First-principles data

r²SCAN run on Rb2BaW2O8 (R-3m) finished: heat of formation = -2.6 eV/atom
r²SCAN run on Li3Sc3Ni2Pb3 (P3m1, No. 156) finished: magnetic moment = 0.0 Bohr magnetons per atom
r²SCAN+rVV10 run on Li5NS (I41md, No. 109) finished: volumetric mass density = 1.81 g/cc, energy relative to competing phases = 81 meV/atom, E_coh = 3.11 eV/atom
PBEsol+U+V (U and V by linear response) run on TlFe3O6 (P312, No. 149), element: Fe finished: band gap calculated with PBEsol+U+V = 0.99 eV
r²SCAN run on BaRhF8 (P-1) finished: volumetric mass density = 4.72 g/cc, energy relative to competing phases = 27 meV/atom, E_coh = 3.68 eV/atom, N(EF) = 0.60 per eV per atom
r²SCAN run on MnRhIr (P4/mmm, No. 123) (remark: the magnetic order is undecided) finished: maximum local moment m_max = 3.66 Bohr magnetons, saturation magnetic polarisation Js = 0.16 T, modulus of the electron spin polarization P(EF) = 13 %, magnetic energy difference ΔE = E_other − EFM (lowest-energy other order) = -319 meV per magnetic atom
r²SCAN+rVV10 run on RbFeS2 (C2/c, No. 15) finished: heat of formation = -1.1 eV/atom
r²SCAN+rVV10 run on TlTa2O4F3 (I4/mcm, No. 140) finished: magnetic moment = 0.0 Bohr magnetons per atom
r²SCAN run on Th3GeO8 (I-42m) finished: magnetic moment = 0.0 Bohr magnetons per atom
DD-r²SCANH with spin-orbit coupling run on Sr3PbTe4 (Pm-3m, No. 221) finished: calculated bandgap = 0.9 eV
GGA-PBE run on Mn3Fe (P-3m1, No. 164) finished: K0 = 103 GPa
r²SCAN run on LaRhO3 (Pnma, No. 62) finished: cell volume per atom = 13 Å3/atom [experiment: volume = 12.43 Å³/atom (294 K, diffraction)]
r²SCAN run on ZnPdF4 (I41md, No. 109) finished: magnetic moment = 0.0 Bohr magnetons per atom
r²SCAN+U run on CuFeF6 (P21/c) finished: heat of formation = -2.2 eV/atom
r²SCAN run on EuInN (P4/nmm, No. 129) finished: cell volume per atom = 19 Å3/atom
GGA-PBE run on CsBiF6 (R-3m, No. 166) finished: cell volume per atom = 22 Å3/atom [experiment: CsBiF6 (R-3): volume = 18.78 Å³/atom (diffraction)]